MoW2 in No. 164, (0001)-plane biaxial strain: +1.5%, cell clamped out of plane; PBEsol (remark: without LO-TO splitting); highest zone-center phonon 214 cm⁻¹
FeTlCs2F6 in No. 225; PBEsol; largest spin moment on one atom 4.156 μB
VZrSr2O6 in No. 123, (001) in-plane biaxial strain of +3%; WC; magnetic moment 0.10 μB per atom
Fe3MnN in No. 221, ε = -3% along [110], all other strain components zero; WC; magnetic moment 0.91 μB per atom
Sn3Si2GeO12 in No. 3, under an applied pressure of 2.5 GPa; PET-OMAD-S (machine-learned potential); volume 13.1 Å³ per atom
HfO2 in No. 137, -2% uniaxial strain parallel to [001]; PBEsol; energy relative to the unstrained cell 4.960 meV/atom; uniaxial stress, positive in tension -7.131 GPa
HfSiO4 in No. 46, +1% uniaxial strain parallel to [100]; SevenNet-0 (machine-learned potential); energy relative to the unstrained cell 0.539 meV/atom; uniaxial stress, positive in tension 0.683 GPa
LiAlNb2O6 in Pmm2, at 8 GPa; r2SCAN; volume 10.8 Å³ per atom
Al2GaPAs2 in No. 156, (0001) in-plane biaxial strain of +1%; PBEsol (remark: doubtful); static dielectric constant 12.6
CoFeC4 in R-3m; PBEsol; volume 7.7 Å³ per atom
Pt3Al in No. 221; PBEsol; density 17.51 g/cm³; mean distance to the nearest neighbour 2.738 Å; lattice constant a 3.872 Å; mean distance from the Al site to its 12 nearest neighbours 2.738 Å; vs experiment: a = 3.876 Å (Cu3Au type); Pt3Al (phase not stated): density = 17.453 g/cm³ (X-ray)
Ag2CaO2 in C2/c; revPBE (remark: doubtful); hole mass (harmonic mean over directions) 1.773 m_e
CuBa2La2O6 in No. 139, at the lattice parameters of Tl2Ba2CuO6; vdW-DF-C09; density of states within about 0.4 eV of the Fermi level 0.140 states/eV per atom
B2PN in No. 115; PBEsol (remark: without LO-TO splitting); highest zone-center phonon 908 cm⁻¹
HfTi3C2N2 in Pmm2, +3% uniaxial strain along [010]; PBEsol; density of states within about 0.2 eV of the Fermi level 0.292 states/eV per atom; energy relative to the unstrained cell 14.81 meV/atom; uniaxial stress, positive in tension 14.91 GPa
beta-cristobalite SiO2 in I-42d, +0.5% biaxial strain in the (001) plane; PET-OMAD-S (machine-learned potential); energy relative to the unstrained cell 0.091 meV/atom; mean in-plane stress, positive in tension 0.194 GPa
Ga2YLaO6 in No. 164; SevenNet-0 (machine-learned potential); elastic constant C44 88.58 GPa; Poisson's ratio (Hill average) 0.349; longitudinal speed of sound in a polycrystal 6.230 km/s; transverse speed of sound in a polycrystal 3.000 km/s; elastic Debye temperature 420.8 K
Ga2SeTe2, free-standing 2D crystal; HSE06 (remark: doubtful: this k-mesh is coarse for a metal); work function 5.16 eV
rock-salt GdN, (110) in-plane biaxial strain of +1%; PBEsol+D3; largest spin moment on one atom 7.140 μB; vs experiment: GdN (Fm-3m): ordered moment = 7 μB (film, 79.4 nm, for Gd, SQUID saturation magnetisation)
W; SevenNet-l3i5 (machine-learned potential); shear modulus (Hill average) 90.49 GPa; Young's modulus (Hill average) 248.2 GPa; elastic constant C11 455.5 GPa; elastic constant C12 254.6 GPa; elastic constant C44 84.38 GPa; Poisson's ratio (Hill average) 0.371; vs experiment: shear modulus = 160 GPa (bcc, polycrystal), Young's modulus = 407 GPa (bcc, 293 K), C11 = 515 GPa (bcc, 298 K), C12 = 198 GPa (bcc), C44 = 151.4 GPa (bcc, single crystal, 298 K), Poisson's ratio = 0.27 (polycrystal, 298 K)
rutile (TiO2); PBEsol; calculated smallest direct gap 1.869 eV; vs experiment: smallest direct gap = 3.2 eV (rutile)
AgAu2Co in No. 25, (001) in-plane biaxial strain of +0.5%; LDA; magnetic moment 0.44 μB per atom
GaAu2BC2 in No. 187; SevenNet-0 (machine-learned potential); formation energy 1.09 eV per atom
cubic Mg2Ge; vdW-DF-cx; lowest optical phonon at the zone centre (negative if imaginary) 213.2 cm⁻¹
SnSi5Ge6 in No. 25, ε = +1.5% along [010], all other strain components zero; GFN1-xTB (tight binding); calculated smallest direct gap 0.251 eV
CdCsP3O6 in No. 146; PBEsol; bulk modulus 40 GPa
In4SeS3 in No. 1, (001) in-plane biaxial strain of +0.75%; LDA; calculated band gap 1.09 eV
Pb2SbPO6 in No. 25; PBEsol; formation energy -1.44 eV per atom
Zn2SSe in P-4m2; r²SCAN+D3(BJ)-ATM; calculated band gap 2.21 eV
AlPN2 in No. 38; r²SCAN+rVV10; calculated band gap 0.00 eV
Ta3SiC4 in No. 215, +3% uniaxial strain parallel to [001]; PBE; density of states within about 0.2 eV of the Fermi level 0.575 states/eV per atom; energy relative to the unstrained cell 5.649 meV/atom; uniaxial stress, positive in tension 4.905 GPa
Ge2HfN4 in Pm, +4.5% biaxial strain in the (010) plane; PET-OMAD-S (machine-learned potential); volume 14.7 Å³ per atom